Calculated properties

Task: estimate the DFT (r2SCAN) result for purple plague (AuAl2) (No. 225).
Answer: resistivity at 300 K 6.0 μΩ cm
In experiments on it, the resistivity is 8 μΩ cm.

Task: estimate the DFT (r2SCAN) result for NaAlSi (No. 129).
Answer: resistivity at 300 K 139.7 μΩ cm
Measurements on it find a resistivity of 900 μΩ cm (anti-PbFCl type, tetragonal, single crystal, in the basal plane, 300 K, four-terminal resistivity).

Q: What does DFT (PBEsol) give for Th2TcAl3 (No. 166)?
A: The resistivity at 300 K is 49.9 μΩ cm.

Task: estimate the DFT (r2SCAN) result for SrPtSb-type BaPtAs.
Answer: resistivity at 300 K 54.6 μΩ cm

Q: What does DFT (PBEsol) give for Mg2Ti2C (No. 166)?
A: The resistivity at 300 K is 28.2 μΩ cm.

Task: estimate the DFT (r2SCAN) result for Li5Ga4 (P-3m1).
Answer: resistivity at 300 K 13.0 μΩ cm

Task: estimate the DFT (r2SCAN) result for antiperovskite Lu3InN (No. 221).
Answer: resistivity at 300 K 22.9 μΩ cm

Q: What does DFT (r2SCAN) give for LaNiGeH (No. 129)?
A: The resistivity at 300 K is 46.2 μΩ cm.

Task: estimate the DFT (r2SCAN) result for LiSr2PdH6 (P4/mmm).
Answer: resistivity at 300 K 54.5 μΩ cm

Task: estimate the DFT (PBEsol) result for Heusler YCu2In (No. 225).
Answer: resistivity at 300 K 16.4 μΩ cm

Q: What does DFT (r2SCAN) give for LaRu2As2 (No. 139)?
A: The resistivity at 300 K is 85.7 μΩ cm.

Task: estimate the DFT (r2SCAN) result for RhBe (No. 221).
Answer: resistivity at 300 K 6.0 μΩ cm